First-principles data

| formula | symmetry | system | lab value | theory | remark | result |
|---|---|---|---|---|---|---|
| Li2NbBiO6 | R3 | +1.5% biaxial strain in the (0001) plane | - | GGA-PBEsol | - | volume 12.1 Å^3/atom |
| Hg2Mg4Se5Te | P3m1 | - | - | SevenNet-l3i5 (machine-learned potential) | - | bulk elastic modulus 41 GPa |
| YScAlN₃ | No. 8 | uniaxial [010] strain of +2% | - | r²SCAN | - | unit-cell parameter a 16.51 Å; cell parameter along the b axis 3.249 Å; length of lattice vector c 5.486 Å; mass per unit volume 4.852 g/cc; mean nearest-neighbour distance 2.186 Å; minimum distance from Al to its nearest neighbors 2.065 Å |
| PbSnO3 | Amm2 | - | - | LDA | doubtful: it includes the strain energy of another functional's geometry | ΔE_f -1.66 eV/atom |
| Zr₂CO | No. 227 | - | - | RPBE | - | calculated energy band gap 0.00 eV |
| Ni₃Cu₃Sn₂ | No. 25 | - | - | r²SCAN | doubtful: it includes the strain energy of another functional's geometry | ΔE_f -0.06 eV/atom |
| Ge₃Si₃N₈ | No. 146 | uniaxial [0001] strain of -1.2% | - | MACE-MPA-0 (machine-learned potential) | - | volume 10.7 Å^3/atom |
| MnIrGa₂ | No. 123 | - | - | BLYP | doubtful: it includes the strain energy of another functional's geometry | ΔE_f -0.04 eV/atom |
| orthorhombic ZnGeN2 | Pna21 | - | band gap = 3.3 eV (approximate value) | WC | - | calculated E_g^dir 1.855 eV |
| Sc₃AlN₄ | No. 12 | -1.6% equibiaxial strain in (001) | - | HSE06 | - | calculated E_g^dir 2.543 eV |
| hexagonal BaVSe₃ | - | +3% equibiaxial strain in (0001), other strain components zero | - | GGA-PBE | - | D(E) averaged from about 0.2 eV below to about 0.2 eV above E_F 0.776 states/eV per atom; spin polarisation in the vicinity of the Fermi level 75.44 %; largest atomic spin magnetic moment 1.091 μB; elastic strain energy 11.58 meV/atom; mean in-plane stress σ_∥ (positive = tensile) 2.356 GPa |
| AgInBr₂ | No. 164 | +4.5% equibiaxial strain in (0001) | - | GGA-PBE | - | volume 31.5 Å^3/atom |
| rutile GeO₂ | No. 136 | +2.25% equibiaxial strain in (110) | - | GGA-PBE | - | strain perpendicular to the (110) plane -0.645 % |
| LaRe₃Si₂ | No. 191 | +1% equibiaxial strain in (0001) | - | GGA-PBEsol | doubtful: the k-mesh, or the interpolation on it, may be too coarse | D(E) averaged from about 0.2 eV below to about 0.2 eV above E_F 0.836 states/eV per atom |
| Ta₂NbTiN₄ | No. 156 | +1% equibiaxial strain in (0001) | - | GGA-PBEsol | - | calculated energy band gap 0.00 eV |
| Ge₃Si₇ | No. 44 | +1.6% equibiaxial strain in (001) | - | GLLB-SC | - | calculated E_g^dir 0.503 eV |
| Mg₄GeSnO₈ | No. 156 | - | - | LAK | doubtful: it includes the strain energy of another functional's geometry | ΔE_f -2.45 eV/atom |
| SiGe | P-3m1 | +4.5% biaxial strain in the (0001) plane, other dimensions held | - | PET-OMAD-S (machine-learned potential) | - | elastic strain energy 45.78 meV/atom; mean in-plane stress σ_∥ (positive = tensile) 6.928 GPa |
| LaBiGa₂O₆ | No. 123 | P = 9 GPa | - | HSE06@PBE | - | calculated E_g^dir 4.462 eV |
| zinc-blende BP | No. 216 | - | volume = 11.77 Å³/atom (diffraction) | r2SCAN+D3(BJ) | - | volume 11.5 Å^3/atom |
| Sc₂InAlN₄ | No. 123 | uniaxial [001] strain of -1.5% | - | rSCAN | - | calculated E_g^dir 1.259 eV |
| EuGe2-type BaSi₂ | - | - | a = 4.047, c = 5.33 Å (high-pressure form, EuGe2 type, X-ray diffraction), density = 4.26 g/cm³ (high-pressure form, EuGe2 type) | GGA-PBE | - | unit-cell parameter a 4.072 Å; length of lattice vector c 5.352 Å; mass per unit volume 4.181 g/cc; mean nearest-neighbour distance 2.736 Å |
| Si₂GeO₆ | No. 21 | - | - | GGA-PBEsol | - | unit-cell parameter a 5.143 Å; cell parameter along the b axis 9.047 Å; length of lattice vector c 5.670 Å; mass per unit volume 2.830 g/cc; mean nearest-neighbour distance 1.630 Å; minimum distance from Ge to its nearest neighbors 1.731 Å |
| Li₄CuCoO₄ | No. 10 | -0.5% equibiaxial strain in (001) | - | GGA-PBE | - | unit-cell parameter a 5.257 Å; cell parameter along the b axis 2.798 Å; length of lattice vector c 6.695 Å; mass per unit volume 3.748 g/cc; mean nearest-neighbour distance 1.937 Å; minimum distance from Co to its nearest neighbors 1.893 Å |